Simulation summary

compound & space group & case & theory & remark & result & measured \\
\hline
AlMgLa$_{3}$S$_{7}$ & P6$_{3}$ & - & r²SCAN & - & formation energy per atom -2.16 eV per atom & - \\
Mo$_{2}$Ho$_{2}$C$_{3}$(31$\bar{1}$) surface & C2/m & - & RPBE & - & DFT-RPBE adsorption energy E$_{ads}$ of N -0.95 eV & - \\
RhNbSb & Pnma & - & r2SCAN+rVV10 & - & mean atomic volume 17.6 Å3/atom & - \\
ZnBePt$_{2}$(100) surface & Fm$\bar{3}$m & - & GGA-PBE & - & surface energy 1.30 J m-2 & - \\
B incorporated in Si(001) at ε = −2% under I exposure with Δμ(I) = −0.32 eV & - & - & r²SCAN & - & γ$_{surf}$ 0.706 J m-2; Δμ at which the surface clears -1.05 eV; distance to the nearest boundary in the phase diagram 0.61 eV; seg. energy 0.101 eV & - \\
N on a fourfold site next to Nb and Si in HfO$_{2}$ at a relative chemical potential Δμ(O) of −3.35 eV & - & - & VASP (PBEsol, Makov-Payne) & Fermi level 2 eV below the conduction edge & defect formation energy (DFE) 0.909 eV & - \\
AlAgS$_{2}$ & P3m1 & - & harmonic phonons in HSE06 (as a correction to r2SCAN's) & - & lowest zone-center optical phonon frequency (HSE06, imaginary shown as negative) 32 1/cm; highest zone-centre mode wavenumber from HSE06 neglecting LO/TO splitting 448 1/cm; HSE06 frequency of the lowest cell-doubling zone-boundary mode (imaginary modes shown as negative) 18 1/cm; HSE06 imaginary soft-mode frequency (most negative value, 0 if none) 0 1/cm; maximum phonon frequency (HSE06) 487 1/cm; first moment of the normalized HSE06 phonon DOS 214 1/cm & - \\
ScTbBr$_{2}$Cl$_{4}$(110) surface & P4$_{2}$nm & - & r2SCAN+rVV10 & - & CO adsorption energy E$_{ads}$ from the exchange-correlation functional used in this trial -0.74 eV & - \\
BaSbSe$_{2}$F & P$\bar{1}$ & - & r2SCAN+rVV10 & - & ρ$_{calc}$ 5.35 g/cc; formation energy ΔE$_{cp}$ relative to the most competing phases -14 meV atom⁻¹; cohesive energy of the solid 4.20 eV per atom & - \\
LaNiGa2 & Cmmm & (131) surface & RPBE & - & DFT-RPBE adsorption energy E$_{ads}$ of N -0.89 eV & - \\
rock-salt CsH & - & - & r2SCANh & - & computed minimum direct energy gap 3.26 eV; ρ$_{calc}$ 3.43 g/cc & band gap 4.4 eV (at zero pressure), density 3.42 g/cm³ (cubic, 298 K) \\
cubic pyrochlore Nb$_{2}$Cd$_{2}$O$_{7}$ & - & - & r2SCAN+rVV10 & - & mean atomic volume 12.6 Å3/atom & volume 12.67 Å³/atom (diffraction) \\
Ca5Pd2Ge & Ima2 & - & r²SCAN & - & mean atomic volume 26.8 Å3/atom & - \\
YBi2ReO8 & P-1 & - & r²SCAN & - & computed minimum direct energy gap 2.74 eV & - \\
Ga$_{2}$MgY$_{2}$(201) surface & P4/mbm & - & GGA-PBE & - & surface energy 1.05 J m-2 & - \\
pyrochlore Hf$_{2}$Sm$_{2}$O$_{7}$ & - & - & r²SCAN & - & shear modulus of elasticity 102 GPa; elastic modulus 259 GPa & - \\
CdAlCl4 & P-1 & - & r²SCAN & - & net magnetic moment μ 0.00 μ_B/atom & - \\
crystal of CuI grown at anion share 0.85 and a temperature of 200 °C, with zinc doping of 10^15 per cm³ & - & - & HSE (33% exact exchange) defect energies in mass action & - & log₁₀ of the hole density in cm⁻³ 20.24 & - \\
PdSmP(10$\bar{1}$2) surface & P6$_{3}$/mmc & - & r²SCAN & - & surface energy 1.14 J m-2 & - \\
HgW$_{12}$C$_{11}$(0001) surface & P$\bar{6}$m2 & alternative termination & r²SCAN & - & workfunction 4.65 eV & - \\
ZnCdTe$_{2}$ & I$\bar{4}$2d & - & HSE & - & computed E$_{gap}$ 1.81 eV & - \\
PbNa$_{2}$F$_{6}$ & P$\bar{3}$1m & - & r2SCAN+rVV10, averaged at 300 K & - & average effective mass of holes 11.47 m0 & - \\
Mg2RuH6 & Fm-3m & interstitial H & r2SCAN, against HSE06's band edges & - & donor level of interstitial hydrogen below the conduction-band minimum 0.88 eV; acceptor level above the VBM 3.65 eV; min(E$_{T}$ − E$_{V}$, E$_{C}$ − E$_{T}$) for the deepest defect level 0.88 eV & - \\
Na$_{7}$O$_{2}$Cl$_{3}$ & I4/mmm & - & HSE & - & computed E$_{gap}$ 3.58 eV & - \\
Y2Os2I & P-6m2 & - & r²SCAN & - & net magnetic moment μ 0.00 μ_B/atom & - \\
Sn$_{2}$Cu$_{7}$S$_{8}$ & Pm & - & r²SCAN & - & net magnetic moment μ 0.00 μ_B/atom & - \\
body-centered cubic V & - & - & r²SCAN & - & mean atomic volume 13.3 Å3/atom & volume 13.83 Å³/atom (diffraction) \\
Ir$_{4}$Rh$_{6}$Re & C2/m & - & r²SCAN & - & formation energy per atom -0.09 eV per atom & - \\
ZrO2: monoclinic ZrO2 with 1 H added, in charge state +1, structure 49d27b & - & - & r²SCAN & - & energy relative to the starting structure -0.52 eV & - \\
Cu$_{2}$Y & Imma & - & r²SCAN & - & ρ$_{calc}$ 6.78 g/cc; formation energy ΔE$_{cp}$ relative to the most competing phases -27 meV atom⁻¹; cohesive energy of the solid 4.21 eV per atom; total DOS at the Fermi energy 0.61 per eV per atom & - \\
CuGaS2, doped with 10^15 cm⁻³ Be, grown at 950 °C with anion share 1 and copper share 1 & - & - & VASP (PBEsol) & - & log10(compensating charge concentration [cm^-3]) 18.15; log10 dopant solubility [cm^-3] 20.73; supersaturation (μ − μ$_{sat}$) -1.41 eV & - \\
SnLi$_{2}$S$_{3}$ & C2/m & - & r2SCAN+rVV10 & - & formation energy per atom -1.07 eV per atom & - \\